Computed values

At the DFT-HSE06 level, Hg3Zn3SSe5 (P3m1, trigonal) shows a calculated band gap Eg of 0.50 eV. At the rigid-ion Morse (force field) level, cubic perovskite BTO ((110) in-plane biaxial strain of -3%) shows an average volume per atom of 12.3 Å^3/atom. When unstrained BaTiO3 (Pm-3m) is measured, the volume is 12.86 Å³/atom (diffraction). At the DFT-PBEsol level, In3GaP4 (Cm, monoclinic) ((001) in-plane biaxial strain of +1.5%) shows a calculated Eg (direct) of 0.305 eV. Experiment gives In0.75Ga0.25P (P63mc) a band gap of 1.6 eV (nanostructure, 10 K, photoluminescence assigned to band-to-band emission). According to DFT-r2SCAN, HfTi7Si8 (Pm, monoclinic) (-2.4% strain applied along the [100] axis) has a cell length a of 4.907 Å, a b lattice parameter of 3.665 Å, a lattice constant c of 13.21 Å, a mass density of 5.160 g/cm³, an average distance from each atom to its closest neighbor of 2.469 Å and a d_min(Si–first shell) of 2.380 Å. According to MACE-MPA-0 (machine-learned potential), cubic barium zirconate (-1% strain applied along the [111] axis) has a strain energy of 0.957 meV/atom and a σ_uniaxial (tensile > 0) of -1.995 GPa. At the DFT-PBE level, a sheet of AsSbSeTe2 shows an electron affinity (EA) of 4.27 eV. At the TPSS level, FeHf2NbO8 (Cmm2, orthorhombic) shows a largest atomic spin magnetic moment of 2.699 μB. According to PET-OMAD-S (machine-learned potential), rhombohedral Bi (R-3m) has a bulk modulus B0 of 34 GPa. Experimentally, it has a bulk modulus of 31.3 GPa (cast). According to SevenNet-0 (machine-learned potential), Fe6PtNi (P4/mmm, tetragonal) (-1% strain applied along the [100] axis) has a strain energy of 0.447 meV/atom and a σ_uniaxial (tensile > 0) of -1.018 GPa. At the DFT-PBE level, MgZn4O5 (R3m, rhombohedral) ((0001) in-plane biaxial strain of -1.5%) shows a (0001) out-of-plane strain of 1.177 %. According to PBE+D3(BJ), HfSiSe (P4/nmm) (on the lattice of HfSiTe) has an average distance from each atom to its closest neighbor of 2.727 Å and a mean bond length between the Se site and its 4 nearest neighbours of 2.807 Å. According to r²SCAN+D3(BJ), 2H-copper indium oxide (+3.6% (0001) biaxial strain, out-of-plane dimension fixed) has a calculated band gap Eg of 0.48 eV.